Simulation summary

r²SCAN, Reuss's bound at 300 K run on TmZr3 (No. 194) finished: Reuss bulk modulus KR at 300 K (r2SCAN) = 77.7 GPa
r²SCAN, Reuss's bound at 300 K run on Ac3Au3As4 (I-43d) finished: Reuss bulk modulus KR at 300 K (r2SCAN) = 72.7 GPa
r²SCAN, Reuss's bound at 300 K run on BeGaBO4 (I212121) finished: Reuss bulk modulus KR at 300 K (r2SCAN) = 197.7 GPa
r²SCAN, Reuss's bound at 300 K run on ScSbO4 (No. 14) finished: Reuss bulk modulus KR at 300 K (r2SCAN) = 186.7 GPa
r²SCAN, Reuss's bound at 300 K run on YCoB4 (No. 55) finished: Reuss bulk modulus KR at 300 K (r2SCAN) = 186.4 GPa
r²SCAN, Reuss's bound at 300 K run on LiN3 (No. 12) finished: Reuss bulk modulus KR at 300 K (r2SCAN) = 27.4 GPa [measured: bulk modulus 19.1 GPa (equation of state)]
r²SCAN+rVV10, Reuss's bound at 300 K run on InAl2BiSb2 (No. 119) finished: Reuss bulk modulus KR at 300 K (r2SCAN) = 48.8 GPa
r²SCAN, Reuss's bound at 300 K run on Na7Sr8Mg9 (No. 164) finished: Reuss bulk modulus KR at 300 K (r2SCAN) = 15.7 GPa
r²SCAN, Reuss's bound at 300 K run on Zr3GeO8 (No. 121) finished: Reuss bulk modulus KR at 300 K (r2SCAN) = 208.3 GPa
r²SCAN, Reuss's bound at 300 K run on CaPd2As2 (No. 139) finished: Reuss bulk modulus KR at 300 K (r2SCAN) = 89.8 GPa
r²SCAN, Reuss's bound at 300 K run on Mg2SiO4 (I-42d) finished: Reuss bulk modulus KR at 300 K (r2SCAN) = 55.7 GPa [measured: Mg2SiO4 (Pnma): bulk modulus 127 GPa]
r²SCAN, Reuss's bound at 300 K run on B3O3N (No. 155) finished: Reuss bulk modulus KR at 300 K (r2SCAN) = 33.1 GPa
r²SCAN, Reuss's bound at 300 K run on Lu3Ga2Al3O12 (Ia-3d) finished: Reuss bulk modulus KR at 300 K (r2SCAN) = 182.4 GPa
r²SCAN, Reuss's bound at 300 K run on CaIrSi3 (I4mm) finished: Reuss bulk modulus KR at 300 K (r2SCAN) = 111.8 GPa
r²SCAN+rVV10, Reuss's bound at 300 K run on Zn3GeP2Se2 (No. 115) finished: Reuss bulk modulus KR at 300 K (r2SCAN) = 74.6 GPa
r²SCAN, Reuss's bound at 300 K run on YB4 (No. 127) finished: Reuss bulk modulus KR at 300 K (r2SCAN) = 175.7 GPa [measured: bulk modulus 185 GPa (powder, high-pressure X-ray diffraction)]